Calculated properties

GGA-PBEsol gives MgSc2Ga2 [P4/mbm] a lattice constant a of 7.185 Å and a lattice constant c of 3.757 Å. As measured, it has a = 7.158, c = 3.917 Å (293 K, diffraction).

LDA gives a neutral Se interstitial in WMo3Se8 [P-6m2] (36-atom cell, from the pure elements) (remark: doubtful: it includes the strain energy of another functional's geometry) a formation energy of 2.02 eV.